Al2AsSb (R3m), (11-20) surface, 10.5 Å film by DFT (PBEsol) -> E_vac − E_CBM 4.58 eV
ScInN2, (11-20) film, about 7 Å thick by DFT (PBE) -> E_vac − E_CBM 3.27 eV
BiSbTe3 (R3m), sheet, 1 layer by HSE06@PBE (remark: doubtful) -> E_vac − E_CBM 4.08 eV
rhombohedral Mg₂AsI(112̄0) (R3m, rhombohedral), 6.6 Å thick film by HSE06 hybrid DFT (remark: doubtful: the cell's symmetry or starting geometry may have kept it from a lower structure) -> E_vac − E_CBM 3.34 eV
rhombohedral Bi₂Te₃ (R3̄m, rhombohedral), 2D sheet, 2-layer stack by DFT-LDA -> E_vac − E_CBM 4.48 eV; vs lab value: Bi2Te3 (R-3m): electron affinity 5.2 eV
SnSSe (P63mc), sheet, 2 layers by HSE06@PBE (remark: doubtful) -> E_vac − E_CBM 5.50 eV
chalcopyrite GaP₀.₅As₀.₅(110) (I4̄2d, tetragonal), 5.9 Å thick film by PBE+D3 -> E_vac − E_CBM 4.89 eV
CdZnNCl (R3m), (11-20) surface, 5.2 Å film by PBE+D3 -> E_vac − E_CBM 3.58 eV
CdZnS2, (11-20) film, about 8 Å thick (on the ordered crystal's own axes), with Se for the outermost S by HSE06@PBE -> E_vac − E_CBM 3.60 eV
ordered Ga₀.₅Al₀.₅N, (112̄0) surface slab, about 8 Å thick, with indium in place of the outermost gallium by DFT (PBE) -> E_vac − E_CBM 3.92 eV
monoclinic BiBr₃ (C2/m, monoclinic), 2D sheet, 2-layer stack by HSE06@PBE -> E_vac − E_CBM 4.01 eV
ε-InSe, 2D sheet, 3-layer stack by DFT-LDA -> E_vac − E_CBM 5.07 eV; vs lab value: InSe (layered, R3m): electron affinity 4.45 eV (few layers)